crystal; space group; system; measured; method; result
Li7BiO6; R3; -; -; PET-OMAD-S (machine-learned potential); K_0 82 GPa
Pb2ZrSnO6; I4/m; -; -; HSE06@PBE; calculated VBM–CBM gap 3.36 eV
ordered W0.5Mo0.5O3; P21; +2.4% equibiaxial strain in (001); -; DFT (PBEsol); calculated lowest direct bandgap 1.178 eV
InGaSeTe; P-6m2; -; -; MACE-MPA-0+D3(BJ) (machine-learned potential); volume 29.6 Å3/atom
orthorhombic tridymite (silica); C2221; shear strain of +3.38% between the [001] and [010] directions; unstrained SiO2 (phase not stated): band gap 9.0 eV (indirect); PBE0@PBE; calculated VBM–CBM gap 8.05 eV
yttrium tantalate; P-4m2; -; YTaO4 (C2/c): band gap 5.0 eV (transmittance); PBE0@PBE; calculated lowest direct bandgap 5.411 eV
C11b niobium disilicide; -; -; -; DFT (PBEsol); "average DOS within approximately ±0.2 eV of the Fermi level 0.315 states/eV per atom; Fermi velocity averaged over the Fermi surface 6.755 10⁵ m/s"
WMoSe2Te2; P-6m2; -0.75% equibiaxial strain in (0001); -; hybrid DFT (HSE06); calculated VBM–CBM gap 0.99 eV